Computed values

HISS+SOC predicts that In2Ga4As3Sb3 (space group P31m, trigonal) has a calculated direct band gap of 0.333 eV. GGA-PBEsol predicts that CsRbLa2O4 (space group P-6m2, hexagonal) has a calculated direct band gap of 3.099 eV. r²SCAN+D3(BJ)-ATM gives the (100) surface of AgCuAl2S4 (space group I-42m, tetragonal) (t_film = 5.3 Å) a calculated direct band gap of 1.228 eV. DFT-LDA gives the (010) surface of KHO (space group P21/c, monoclinic) (t_film = 9.8 Å) a calculated direct band gap of 3.000 eV. GGA-PBEsol predicts that the (100) surface of Cs2TiClBr5 (space group I4mm, tetragonal) (t_film = 11.2 Å) has a calculated direct band gap of 1.400 eV. r²SCAN+D3(BJ) predicts that TaTe4I (space group P-1, triclinic) has a calculated direct band gap of 0.523 eV. HSE12 predicts that the (100) surface of AgPb2ClBr4 (space group C2/m) (11.9 Å film) has a calculated direct band gap of 3.453 eV. GGA-PBEsol gives the (010) surface of CaYO4 (space group Cm) (7.5 Å film) (remark: doubtful: the gap is so narrow that the bands may be crossed or inverted) a calculated direct band gap of 0.043 eV. HISS+SOC gives the (001) surface of YRuO4 (space group P21/c, monoclinic) (t_film = 7.2 Å) (remark: doubtful) a calculated direct band gap of 1.231 eV. GW (G0W0 from r²SCAN) predicts that BeSnSb2 (space group I-42d) has a calculated direct band gap of 0.779 eV. HSE06 hybrid DFT gives Ga6PAs5 (space group C2, monoclinic) a calculated direct band gap of 1.503 eV. HISS predicts that the (010) surface of MgCdZnSe3 (space group Imm2) (4.2 Å film) has a calculated direct band gap of 3.548 eV. HSE06 hybrid DFT gives the (010) surface of Ta3O7F (space group Cmmm) (10.7 Å film) a calculated direct band gap of 4.133 eV. HSE06 hybrid DFT predicts that the (101) surface of La2Pd2O5 (space group P42/m, tetragonal) (t_film = 8.5 Å) has a calculated direct band gap of 2.142 eV. r2SCAN meta-GGA predicts that the (100) surface of YAl3O6 (space group C2/c) (9.6 Å film) has a calculated direct band gap of 3.241 eV. SCAN gives the (11-20) surface of InAl3As2Sb2 (space group P3m1, trigonal) (t_film = 10.6 Å) a calculated direct band gap of 1.176 eV. HSE06 hybrid DFT gives the (11-20) surface of HgZn4STe4 (space group R3m, rhombohedral) (t_film = 6.4 Å) a calculated direct band gap of 2.333 eV. HSE06 hybrid DFT gives the (010) surface of Zn4SSe3 (space group Cm, monoclinic) (t_film = 5.9 Å) a calculated direct band gap of 3.063 eV. r2SCAN meta-GGA predicts that BaCaCdSb2 (space group Cmc21) has a calculated direct band gap of 0.888 eV. r2SCAN meta-GGA predicts that Ag2TeI4 (space group I4/m, tetragonal) has a calculated direct band gap of 1.787 eV. r2SCAN meta-GGA predicts that the (110) surface of ZnHfN2 (space group I-42d, tetragonal) (t_film = 8.3 Å) has a calculated direct band gap of 1.683 eV. TPSS gives the (010) surface of Al3PAs2 (space group Imm2, orthorhombic) (t_film = 6.0 Å) a calculated direct band gap of 0.545 eV. DFT-LDA predicts that a 2D form of Zr3S5Te (space group P31m, trigonal) (2 ML) has a calculated direct band gap of 1.076 eV. HISS gives the (100) surface of CdZn2O3 (space group I-4m2, tetragonal) (t_film = 9.9 Å) a calculated direct band gap of 2.737 eV. r²SCAN+rVV10 gives the (001) surface of CdHg2SeO6 (space group P-1) (13.9 Å film) a calculated direct band gap of 1.725 eV. GGA-PBEsol gives the (101) surface of tetragonal lanthanum niobate (t_film = 9.7 Å) a calculated direct band gap of 4.088 eV. Experimentally, LaNbO4 (C2/c) has an optical gap of 4.35 eV (from a fit that allows for excitons, at an unstated temperature, by diffuse reflectance, on a powder). r2SCAN meta-GGA gives the (001) surface of BaSiSe3 (space group C2/m, monoclinic) (t_film = 10.7 Å) a calculated direct band gap of 2.754 eV. HSE06 hybrid DFT gives the (110) surface of zinc orthostannate (space group Cmmm, orthorhombic) (t_film = 14.4 Å) a calculated direct band gap of 2.999 eV. WC predicts that SnInS2Br (space group P21/m, monoclinic) has a calculated direct band gap of 1.202 eV. HSEsol+SOC gives the (100) surface of cadmium metagermanate perovskite (t_film = 10.6 Å) a calculated direct band gap of 2.680 eV. HSE06 hybrid DFT predicts that the (100) surface of gallium(II) iodide (space group C2, monoclinic) (t_film = 16.5 Å) has a calculated direct band gap of 3.386 eV. HSE06 hybrid DFT predicts that a (010)-oriented slab of GaAlN2 (approx. thickness 8 Å, B instead of the outermost Ga) has a calculated direct band gap of 2.446 eV.